| Crystal | Space group | System | Theory | Remark | Result | experiment |
|---|---|---|---|---|---|---|
| VPt2Al4 | R-3m | - | HISS | not the ground state | average DOS within approximately ±0.4 eV of the Fermi level 0.276 states/eV per atom; maximum site-projected spin moment 2.551 μB | - |
| RuUB4 | Cmmm | uniaxially strained by +3% along [001] | HSEsol | - | average DOS within approximately ±0.4 eV of the Fermi level 0.342 states/eV per atom | - |
| PbCoRuO6 | P312 | - | DFT-PBEsol | - | average DOS within approximately ±0.4 eV of the Fermi level 0.565 states/eV per atom; spin polarization ratio near the Fermi energy 11.42 %; maximum site-projected spin moment 0.637 μB | - |
| Al5Ni6Ge | Cmmm | - | hybrid DFT (HSE06) | - | average DOS within approximately ±0.4 eV of the Fermi level 0.270 states/eV per atom | - |
| Ni6UGe6 | P6/mmm | - | PBEsol+SOC | - | average DOS within approximately ±0.4 eV of the Fermi level 0.960 states/eV per atom; maximum site-projected spin moment 1.621 μB; magnitude of the largest atomic orbital magnetic moment 1.627 μB | - |
| Pt6Co5Mo | Immm | - | DFT (r2SCAN) | doubtful | average DOS within approximately ±0.4 eV of the Fermi level 0.721 states/eV per atom; spin polarization ratio near the Fermi energy -41.53 %; maximum site-projected spin moment 2.106 μB | - |
| WTaSSe3 | P-3m1 | - | HSE06+D3(BJ) | - | average DOS within approximately ±0.4 eV of the Fermi level 0.271 states/eV per atom; Hill-averaged shear modulus GH 43.48 GPa; modulus of elasticity (Hill average) 107.7 GPa; elastic constant C11 211.1 GPa; elastic constant C12 61.40 GPa; elastic constant C13 12.18 GPa | - |
| uranium diantimonide | Pnma | - | DFT (LDA) | - | average DOS within approximately ±0.4 eV of the Fermi level 2.407 states/eV per atom; maximum site-projected spin moment 1.921 μB | USb2 (P4/nmm): ordered moment 1.9 μB (for U, at a low temperature, by neutron diffraction, on a single crystal) |